Computed values

According to PBEsol, KCO2 [C2/m] (remark: doubtful) has a conduction-band effective mass of 3.71 m₀.
According to PBE+D3(BJ), CdBi2 [I4122] has a computed E_gap of 0.00 eV.
According to PBEsol, scheelite-type potassium tetraoxoruthenate(VII) (+4.5% biaxial strain parallel to (110), zero out-of-plane strain) (remark: doubtful: the average over energy may be far from the value at the Fermi level itself, and can even change the other way) has a near-Fermi-level density of states (DOS, window half-width ≈ 0.4 eV) of 0.544 states/eV per atom and a spin polarization ratio near the Fermi energy of 56.46 %.
According to HSE06@PBE, h-boron nitride has a computed minimum vertical band gap of 4.820 eV. In experiments on BN (hexagonal (h-BN), P63/mmc), the smallest direct gap is 6.45 eV (film, doped, 300 K, photocurrent excitation spectroscopy).
According to SevenNet-l3i5 (machine-learned potential), Ca5OSe4 [I4/mmm] has an elastic constant C44 of 24.35 GPa, a ν (Hill average) of 0.251, a longitudinal sound velocity vl (polycrystalline) of 4.903 km s⁻¹, a transverse sound velocity vt of the polycrystalline aggregate of 2.826 km s⁻¹ and a Debye temperature from elastic wave velocities of 322.0 K.
According to r²SCAN, a 2D form of Ge4SeS7 (same cell size and shape as Sn4SeS7) (remark: doubtful) has an electron affinity of 5.95 eV.
At the PBE level, InAuSb2 [R3m] (same cell size and shape as InGaSb2) shows an average nearest-neighbor distance ⟨dNN⟩ of 2.751 Å and an Au-site bond length averaged over the 4 nearest neighbours of 2.722 Å.
At the PBEsol level, zinc-blende aluminum monophosphide (remark: without LO-TO splitting) shows a top zone-centre optical mode of 435 cm-1. When it is measured, the zone-centre TO phonon is 439.4 cm⁻¹ (zincblende, single crystal).
At the PBE+D3(BJ) level, NaSb [F-43m] shows a mean atomic volume of 40.2 Å^3/atom. In experiments on NaSb (P21/c), the volume is 29.80 Å³/atom (diffraction).
At the GFN1-xTB (tight binding) level, wurtzite gallium monoarsenide [P63mc] (remark: without LO-TO splitting) shows a top zone-centre optical mode of 216 cm-1. In the lab, GaAs (P63mc) shows a highest zone-centre phonon of 267 cm⁻¹ (nanostructure, Raman scattering at room temperature).
According to LDA, YHfC2 [R-3m] has a DOS(EF) of 0.472 states/eV per atom and a mean Fermi velocity ⟨vF⟩ of 6.058 10⁵ m/s.
According to PW91, cubic caesium lead fluoride has a harmonic mean of the directional hole effective masses of 0.376 m₀.